Computed values

* NiCoF6 [#102]: PBE+U lattice constant a 4.649 angstrom, lattice parameter c 8.669 angstrom
* PtSe2, sheet: PBE lattice constant a 3.745 angstrom, average nearest-neighbor distance 2.529 angstrom, thickness between the outermost atoms 2.622 angstrom
* WCrGe2Si2 [Amm2], +1% biaxial strain in the (100) plane: PBE lattice constant a 4.553 angstrom, b-axis lattice constant 4.620 angstrom, lattice parameter c 8.040 angstrom, density ρ 8.587 g/cc, average nearest-neighbor distance 2.596 angstrom, shortest W nearest-neighbour distance 2.599 angstrom
* PdTiGe [#189]: PBEsol lattice constant a 6.558 angstrom, lattice parameter c 3.685 angstrom, density ρ 8.237 g/cc, average nearest-neighbor distance 2.550 angstrom, shortest Ti nearest-neighbour distance 2.703 angstrom, largest Ti–ligand distance in the first coordination shell 3.000 angstrom [experiment: a = 6.603, c = 3.7 Å (293 K, diffraction)]